C5H11N3S (P21/c): theory against experiment

### Volume
| source | value | notes |
|---|---|---|
| r2SCAN+rVV10 | 8.58 Å³/atom | calculated |
| measured | 9.62 Å³/atom | 220 K, diffraction |